[r²SCAN] GaAlNP(11-20) surface [P3m1, No. 156], film thickness 5.2 Å: calculated band gap = 1.5 eV
[r²SCAN] HfNbC2 [P-6m2], (11-20) surface, 9.6 Å film: workfunction = 3.7 eV
[PBEsol] fluorite-type CoSi2: formation enthalpy = -0.6 eV/atom; vs experiment: formation enthalpy = -23.6 kcal/mol (CaF2 type, 298 K)
[PBEsol] Li3Ag3Sn2 intermetallic [Pmmm, No. 47], substitutional Zn on the Ag site (site 1 of 3), 8.33% Zn-doped: unit cell dimension a = 4.093 Å, lattice parameter b = 4.216 Å, unit cell dimension c = 8.045 Å, average of the 12 shortest interatomic distances from the doping site = 2.877 Å, atomic volume change ΔΩ/Ω0 = -0.319 %
[PBEsol+D3] vacancy-ordered double perovskite Cs2TeCl6 [Fm-3m], (111) surface, 6.0 Å film (remark: doubtful: it includes the strain energy of another functional's geometry): specific surface energy = 0.2 J m⁻²
[LDA] alpha-SnO [P4/nmm], sheet, 2 layers: calculated band gap = 0.8 eV; vs experiment: SnO (P4/nmm): optical gap = 4.2 eV (nanostructure, 1 layer, electron energy-loss onset)
[MACE-MPA-0 (machine-learned potential)] W2Mo intermetallic [I4/mmm, No. 139]: mean atomic volume = 16 Å³/atom
[PBEsol] CoCu intermetallic [Pmmn, No. 59], (001) facet, film thickness 15.0 Å: magnetic moment = 0.8 μ_B/atom
[PBEsol] HfWC (hafnium tungsten carbide), slab cut parallel to the (11-20) plane, ~8 Å thick: workfunction = 3.6 eV
[optB88-vdW] TaGe2 (tantalum germanide) [P3_212, No. 153]: near-Fermi-level density of states (DOS, window half-width ≈ 0.4 eV) = 0.320 states/eV per atom
[r²SCAN] MgHfB4 (magnesium hafnium boride) [Pmmm, No. 47], neutral H interstitial, 24-atom cell, chemical potentials of the pure elements: E_form = 1.1 eV
[HSE06] ordered In0.2Ga0.6Al0.2P(11-20) surface [R3m, No. 160], film thickness 7.8 Å: calculated band gap = 2.0 eV
[r²SCAN] PdNi5 intermetallic [P2/m, No. 10], (001) facet, film thickness 6.1 Å: calculated band gap = 0.0 eV
[MACE-MPA-0 (machine-learned potential)] Ga4AlN3P2(11-20) surface [R3m, No. 160], film thickness 5.1 Å: specific surface energy = 0.8 J m⁻²
[PBE] C54 TiSi2 [Fddd], neutral Si vacancy, 36-atom cell: near-Fermi-level density of states (DOS, window half-width ≈ 0.4 eV) = 0.448 states/eV per atom
[rev-vdW-DF2] YAuPb [F-43m], (110) surface, 11.9 Å film: near-Fermi-level density of states (DOS, window half-width ≈ 0.2 eV) = 0.479 states/eV per atom
[PW91] BiCuSeO(100) surface [P4/nmm, No. 129], film thickness 3.9 Å: E_vac − E_VBM = 3.7 eV
[LDA (VWN)] LaGaAl, (100) film, about 13 Å thick (on the ordered crystal's own axes), with Sn for the outermost Al: near-Fermi-level density of states (DOS, window half-width ≈ 0.2 eV) = 0.942 states/eV per atom
[PBE] BN [F-43m, No. 216], neutral missing N atom, 32-site supercell: mean outward displacement of first-shell atoms from the defect site = 0.056 Å, max. displacement of host atoms = 0.056 Å
[PW91] HfWO5 (hafnium tungsten oxide) [Pm, No. 6], neutral W self-interstitial, 28-atom cell, chemical potentials of the pure elements (remark: doubtful: it includes the strain energy of another functional's geometry): E_form = 1.8 eV
[HSE06@PBE] GaAlSb2 [Cm], (010) surface, 8.8 Å film: calculated band gap = 1.3 eV
[r²SCAN+D3(BJ)] ordered Hf0.75Ti0.25S2 [P2/m, No. 10]: unit cell dimension a = 5.819 Å, lattice parameter b = 7.144 Å, unit cell dimension c = 6.181 Å
[PBE] TaNbO5 (tantalum niobium oxide) [P2_1/m, No. 11], (010) facet, film thickness 5.7 Å (remark: doubtful: it includes the strain energy of another functional's geometry): specific surface energy = 0.6 J m⁻²
[PBEsol] Mg2TaMoO6 [R3], neutral Mg-on-Ta antisite, 40-atom cell (remark: not the ground state): total spin magnetic moment of the cell = 8.999 μB, highest spin moment of any atom = 2.262 μB
[LDA] Ta2O5 (tantalum oxide) [Cmmm, No. 65], (010) facet, film thickness 12.9 Å: specific surface energy = 0.9 J m⁻²
[PET-OMat-S (machine-learned potential)] TaWS3Te [P3m1], neutral W vacancy, 24-atom cell, from the pure elements (remark: doubtful: it includes the strain energy of another functional's geometry): E_form = 3.0 eV
[PET-OMat-S (machine-learned potential)] zinc-blende AgI: modulus of rigidity (Hill average) = 5.27 GPa, aggregate Young's modulus Y (VRH) = 14.81 GPa, elastic tensor component C11 = 29.62 GPa, elastic tensor component C12 = 24.58 GPa, elastic tensor component C44 = 8.58 GPa; vs experiment: AgI (β, P63mc): shear modulus = 4.4 GPa, Young's modulus = 12 GPa
[HSE06] NaLuS2 [R-3m], (11-20) surface, 3.8 Å film: EA = 2.3 eV
[WC] VPtNi [C2/c], (001) surface, 10.7 Å film: near-Fermi-level density of states (DOS, window half-width ≈ 0.2 eV) = 0.891 states/eV per atom
[PBE] GeZrO4 [Cmmm], (100) surface, 13.1 Å film: EA = 6.5 eV
[SevenNet-l3i5 (machine-learned potential)] In2AlN3 [P3m1], O substituting for N (site 6 of 6), 1 in 18: ΔE_sub = -2.1 eV
[PBEsol] ordered In0.5Ga0.5AlO3 [R3, No. 146], neutral missing Al atom (site 1 of 2), 40-atom cell, chemical potentials of the pure elements: E_form = 11.8 eV